First-principles data

[r2SCAN meta-GGA] HgGeTeO₆ (space group P312): ΔE_f = -1.17 eV/atom
[PET-OMat, harmonic, on a structure that the potential relaxed and DFT didn't] strontium iridium oxide (Sr₃Ir₂O₉) (space group P1): minimum optical mode frequency at Γ from a machine-learning force field (MLFF, imaginary modes negative) = 51 cm^-1, MLIP highest zone-center phonon frequency without the non-analytical correction = 732 cm^-1, minimum phonon frequency over cell-doubling q-points with a machine-learned interatomic potential (negative values denote imaginary frequencies) = 26 cm^-1, imaginary soft-mode frequency from an ML potential (most negative value, 0 if none) = 0 cm^-1, maximum phonon frequency (machine-learning potential) = 734 cm^-1, average phonon frequency from a machine-learning interatomic potential = 293 cm^-1
[AFQMC on cohesion (with the RPA's size correction)] Be₁₁SiB₂C₄ (space group P4̄m2): cohesive energy from auxiliary-field quantum Monte Carlo = 4.86 eV/atom, proportion of the cohesion energy arising from correlation effects = 27 %
[r2SCAN meta-GGA] potassium aluminum fluoride (KAl₂F₇) (space group P4/mbm): V/N = 12.3 Å3/atom
[r2SCAN meta-GGA] manganese iron germanide (MnFeGe) (space group P4/nmm): net spin moment = 1.83 μB/atom
[r2SCAN meta-GGA] lanthanum gold arsenide (LaAuAs) (space group Pnma), NM calculation: V/N = 23.5 Å3/atom
[DFT (PBE)] cesium silver rhodium chloride (Cs₂AgRhCl₆) (space group Fm3̄m): V/N = 27.4 Å3/atom
[r2SCAN meta-GGA] ordered Cs₀.₅Rb₀.₅F (space group Fd3̄m): net spin moment = 0.00 μB/atom
[r²SCAN+D4] yttrium copper selenide (YCuSe₂) (space group P2₁/c): density = 6.17 g/cc, ΔE vs. competing phases = 6 meV atom⁻¹ [expt.: YCuSe2 (trigonal, P-3): density = 5.57 g/cm³ (X-ray)]
[DFT (PBEsol)] Fe2V4O13 (space group P-1): calculated smallest direct gap = 0.88 eV
[DFT (PBE)] cesium nickel chloride (Cs₂NiCl₄) (space group I4/mmm): calculated band gap = 1.20 eV
[r2SCAN meta-GGA] NaHP₂O₆ (space group C2): V/N = 13.1 Å3/atom
[r2SCAN meta-GGA] cerium iron boride (CeFeB₄) (space group Cmmm): net spin moment = 0.00 μB/atom
[r²SCAN+U] Mn₂CrBrCl₅ (space group Pmn2₁): calculated band gap = 1.39 eV
[rev-vdW-DF2] HfTaC (space group R-3m): calculated band gap = 0.00 eV
[r²SCAN+U] barium manganese chloride (BaMnCl₅) (space group Pmmm): net spin moment = 0.00 μB/atom
[HSE06 hybrid DFT] dihafnium sulfide (space group P6₃/mmc): calculated band gap = 0.00 eV
[r2SCAN meta-GGA] cesium lithium aluminum fluoride (Cs₂LiAl₃F₁₂) (space group R3̄m): ΔE_f = -3.68 eV/atom
[HSE06 with spin-orbit coupling] rubidium gold arsenide (Rb₂AuAs) (space group Cmcm): bandgap calculated using HSE06 with SOC = 1.51 eV, E_inv (HSE06, negative for inverted bands) = 1.51 eV
[DFT (PBE)] KSrSb (space group P4/nmm): V/N = 44.7 Å3/atom
[r²SCANh] barium hafnium nitride (BaHfN₂) (space group P4/nmm): calculated band gap = 2.33 eV [expt.: band gap = 2.17 eV (polycrystal, optical absorption edge)]
[DFT (PBE)] ditantalum carbide (space group Pnnm), NM calculation: ΔE_f = -0.58 eV/atom [expt.: Ta2C (P-3m1): formation enthalpy = -210 kJ/mol (298.15 K)]
[r2SCAN meta-GGA] double perovskite Ba2ScTaO6 (space group Fm-3m): shear modulus = 103 GPa, modulus of elasticity in tension = 255 GPa
[HSE06 hybrid DFT] calcium cadmium sulfide (CaCdS₂) (space group F4̄3m): calculated band gap = 2.84 eV